Computed values

When monoclinic GaInP2 (C2/m) is calculated with r²SCAN, the D(E) averaged from about 0.4 eV below to about 0.4 eV above E_F is 0.435 states/eV per atom. We ran PET-OMat-S (machine-learned potential) on chalcopyrite BeSiAs2 (I-42d) and found that its K_0 is 76 GPa. When a neutral B vacancy (site 1 of 3) in AlB5N6 (R3) (48-atom cell) is calculated with GGA-PBE, the net spin magnetisation per cell is 1.032 Bohr magnetons and the maximum local spin moment is 0.332 Bohr magnetons. We ran r²SCAN+D3(BJ) on a P-on-Se substitution in hexagonal SnSSe (P6_3mc) (+0.75% biaxial strain in the (0001) plane (indexed on the ordered cell), 1 in 8) and found that its net spin magnetisation per cell is 0.999 Bohr magnetons and its maximum local spin moment is 0.176 Bohr magnetons. When orthorhombic AgInTe2 (silver indium ditelluride) (Fdd2) is calculated with PET-OMat-S (machine-learned potential), the atomic volume is 35.1 Å3/atom. Measurements on AgInTe2 (I-42d) find a volume of 33.02 Å³/atom (diffraction). When the (110) facet of cubic NiMg (Pm-3m) (t_film = 6.4 Å) is calculated with GGA-PBE, the D(E) averaged from about 0.2 eV below to about 0.2 eV above E_F is 0.515 states/eV per atom. We ran revTPSS on trigonal TiCoGe (P31m) and found that its D(E) averaged from about 0.4 eV below to about 0.4 eV above E_F is 0.722 states/eV per atom, its spin polarization near E_F is 8.22 % and its maximum local spin moment is 0.288 Bohr magnetons. When the (110) facet of monoclinic W6C5 (C2/m) (t_film = 8.7 Å) is calculated with GGA-PBE, the D(E) averaged from about 0.2 eV below to about 0.2 eV above E_F is 0.376 states/eV per atom. When the (111) surface of Ag (Fm-3m) (12.0 Å film) is calculated with LDA (remark: doubtful: the differences between the cells may be largely numerical noise or rounding), the D(E) averaged from about 0.2 eV below to about 0.2 eV above E_F is 0.289 states/eV per atom. When neutral antisite S on the Pb sublattice in rhombohedral Pb2SSe (R-3m) (28-atom simulation cell, with respect to the elemental phases) is calculated with GGA-PBE, the formation energy E_f is 2.40 eV. When a slab cut parallel to the (001) plane of NiAs2 (nickel diarsenide) (thickness of about 9 Å, with substitution of the outermost Ni by Pd) is calculated with GGA-PBEsol, the mean distance to the closest neighbouring atom is 2.350 Å, the geometric thickness (center to center of the outermost atoms) is 7.232 Å and the substituent–host nearest-neighbor distance in the film is 2.417 Å. We ran LDA on a neutral Sn-on-Ge antisite (site 4 of 5) in SnSi4Ge5 (Cm) (30-atom cell, from the pure elements) and found that its formation energy E_f is 0.34 eV. We ran SCAN on the (100) surface of stishovite (SiO2) (P42/mnm) (16.9 Å film) and found that its ionization potential (IP) is 9.02 eV. As measured, SiO2 (amorphous) has an ionisation energy of 9.4 eV. When a Fe-on-Zn substitution in tetragonal ZnO (zinc monoxide) (I4/mmm) (6.25% Fe doping, -0.8% biaxial strain in the (001) plane) is calculated with GGA-PBEsol (remark: doubtful: the moment doesn't fit the electron count, so bands are partly filled on this k-mesh), the net spin magnetisation per cell is 4.332 Bohr magnetons and the maximum local spin moment is 3.659 Bohr magnetons. When a K-on-Ba substitution in orthorhombic BaGe (barium monogermanide) (Cmcm) (1 out of 16) is calculated with LDA, the unit-cell parameter a is 4.944 Å, the b-axis lattice constant is 11.80 Å, the c-axis lattice parameter is 4.162 Å, the avg. dopant–NN distance (15 neighbors) is 3.766 Å and the relative change in mean atomic volume is -0.122 %. We ran HSE on a neutral O vacancy in rhombohedral MnHfO3 (R3c) (supercell of 40 atoms) and found that its calculated widest gap in the density of states around E_F is 2.168 eV, its calculated E_LUMO − E_HOMO is 2.168 eV, its net spin magnetisation per cell is 0.000 Bohr magnetons and its maximum local spin moment is 4.063 Bohr magnetons. When orthorhombic Ba2TeS5 (Cmm2) is calculated with GGA-PBEsol, the average nearest-neighbor distance around S (CN = 2) is 2.608 Å. We ran GGA-PBE on the (10-10) surface of Hf2CO (R-3m) (3.7 Å film) and found that its D(E) averaged from about 0.2 eV below to about 0.2 eV above E_F is 0.627 states/eV per atom. We ran GGA-PBE on the (100) facet of orthorhombic TiNbP2 (Imm2) (t_film = 6.6 Å) and found that its electron work function is 4.59 eV. When trigonal PtTe2 (platinum ditelluride) (P-3m1) is calculated with r²SCAN+D3(BJ), the unit-cell parameter a is 4.037 Å and the c-axis lattice parameter is 5.279 Å. Experiment gives PtTe2 (P-3m1) a = 4.01, c = 5.2 Å (CdI2 type (C6)). When hexagonal HfS2 (hafnium(IV) sulfide) (P6_3/mmc) is calculated with rVV10, the atomic volume is 22.6 Å3/atom. When a neutral N vacancy (site 2 of 8) in monoclinic SnGe3Si2N8 (Pm) (28-atom simulation cell, with respect to the elemental phases) is calculated with GGA-PBE, the formation energy E_f is 1.67 eV. We ran GGA-PBE on the (001) surface of ZnSnO3 (C2/m) (5.8 Å film) and found that its calculated lowest direct band-gap energy E_dir is 2.163 eV. In experiments on bulk ZnSnO3 (R-3), the optical gap is 3.7 eV (at an unstated temperature, by optical absorption). We ran optB86b-vdW on Ta2Nb2AsP3 (C2) (remark: doubtful: it includes the strain energy of another functional's geometry) and found that its heat of formation is -0.89 eV atom⁻¹.